First-principles data

formula	space group	system	theory	remark	calculated energy band gap [eV]	experiment
monoclinic ordered In0.5Al0.5Se	Cc	-	DD-r2SCANH	-	2.0	-
tetragonal Hg2BeMgS4	I-42m	-	WC	-	1.0	-
tetragonal FeAs2	I4/mcm	-	PBEsol+SOC	-	0.0	FeAs2 (Pnnm): band gap 0.22 eV
Al6PAs5	C222	+0.75% biaxial strain in the (001) plane	DD-r2SCANH	-	2.2	-
monoclinic AgCuB2S2Se2	C2	+1.6% equibiaxial strain in (010)	HISS	-	3.0	-
NiAs-type NiTe	P6_3/mmc	-	PBEsol	-	0.0	-
SrLaNaSSe2	Cmcm	-	B1WC	-	2.6	-
Ca2FeO2F2	I4/mmm	-	HSE03	doubtful	1.3	-
tetragonal Al2S2Te	I4_1md	-	GW (G₀W₀@r2SCAN)	-	4.2	-
PS2	C2/m	-	SCAN+rVV10	-	1.2	-
Sn2GePb5	Cmm2	+1% biaxial strain in the (001) plane	HSE03	-	0.0	-
hexagonal CuPdBa2P2	P-6m2	-	r2SCAN+rVV10	-	0.0	-
monoclinic ZnPbSe2	Cm	-	rVV10	-	0.5	-
RaCaPd2O6	P3m1	-	HSE06	-	3.3	-
tetragonal B2NP	P-4m2	-	PBEsol	-	0.3	-
trigonal CdMgSTe	P3m1	under uniaxial strain of +1% in the [0001] direction, other dimensions fixed	HSEsol	-	1.4	-
trigonal NbTiP2	P-3m1	in the TiWP2 lattice	PBEsol	-	0.0	-
orthorhombic Pb2Sb2O4BrCl	Amm2	+0.8% [001] uniaxial strain	BEEF-vdW	-	2.1	-
cubic SnSr6GeNF	F-43m	in the Sr6SnPbNF lattice	HSE06	-	0.4	-
orthorhombic Al2In2N3P	Pmm2	-	r2SCAN+rVV10+SOC	-	0.0	-
monoclinic MoTeS4	P2/m	ε_biax = +3% in the (100) plane, all other strains zero	HSEsol	-	0.0	-
ThOI2	Cm	-	HSE06+D3(BJ)	-	2.3	-
tetragonal MoFr2OCl5	I4mm	-	TPSS	-	1.1	-
hexagonal CoTi3	P6_3/mmc	-	HSE06	-	0.0	CoTi3 (phase not stated): band gap 0 eV (a metal, no gap)
orthorhombic Ta2CN	Amm2	-	HSE06	-	0.0	-
trigonal V2W2SSe7	P3m1	-	LDA	-	0.0	-
Cs2KInCl4	P2/m	-	LDA	-	2.8	-
AlB2-type HfB2	P6/mmm	-1.5% uniaxial strain along [11-20]	rev-vdW-DF2	-	0.0	unstrained HfB2 (P6/mmm): band gap 0 eV (a metal, no gap)
CaIn2O4	Fd-3m	-1.2% biaxial strain in the (001) plane	HSE06	-	3.6	unstrained CaIn2O4 (orthorhombic, Pnma): band gap 3.88 eV (powder, diffuse reflectance)
orthorhombic Cd5Mg2Te7	Imm2	-	HSE06	-	2.1	-
zinc-blende InSb	F-43m	-2% uniaxial strain along [110]	LDA	-	0.0	unstrained InSb (ZnS type, F-43m): band gap 0.17 eV (298 K)
BaTeF6	Fm-3m	-	WC	-	4.4	-